Calculated properties

| compound | symmetry | system | theory | remark | theoretical band gap [eV] | observed |
|---|---|---|---|---|---|---|
| (100)-oriented LaPdRuSn2 surface | I-4m2 | 4.5 Å thin film | DFT (PBE) | - | 0.0 | - |
| (010)-oriented ThWB4 surface | Cmmm | 4.8 Å thin film | r²SCAN+SOC | - | 0.0 | - |
| ZnGeCl6 | - | two-dimensional structure | DFT (PBE) | - | 2.6 | - |
| InTaO4 | Cmcm | - | SCAN | - | 3.6 | - |
| TeSe | P2 | - | HSE06+D3(BJ) | - | 0.7 | Se0.5Te0.5 (alloy, P3121): optical gap 0.75 eV (approximate, nominal composition, optical absorption) |
| indium monophosphide | - | (110) surface slab, ~12 Å thick, outermost P replaced by As | HSE06@PBE | - | 1.6 | - |
| LaBiAl2O6 | I-42m | - | HSE06@PBE | - | 3.9 | - |
| (10-10)-oriented NbCrGe surface | P-62m | 17.4 Å thin film | revPBE | doubtful | 0.0 | - |
| Na4H3F | Pm-3m | - | GW (G0W0 from PBE) | - | 6.6 | - |
| SrCaSi | Pnma | - | HSE06@PBE | - | 0.8 | - |
| hexagonal close-packed iridium | - | - | DFT (PBEsol) | - | 0.0 | Ir (fcc, Fm-3m): band gap 0 eV (a metal, no gap) |
| Na3Li3Cl4Br2 | C2/m | - | HSE06@PBE | - | 6.1 | - |
| (010)-oriented ordered Mg0.25Zn0.75O surface | Amm2 | 11.9 Å thin film | HSE06@PBE | - | 0.2 | Mg0.25Zn0.75O (alloy, P63mc): band gap 3.83 eV (film, optical absorption) |
| NiAl4 | I4/m | - | DFT-LDA | - | 0.0 | - |
| (001)-oriented YbSi surface | Cmcm | 11.5 Å thin film | DFT (r2SCAN) | 4f levels left out | 0.0 | - |
| ordered WTe1.5S0.5 | - | two-dimensional structure | DFT (PBE) | doubtful: the gap is so narrow that the bands may be crossed or inverted | 0.0 | - |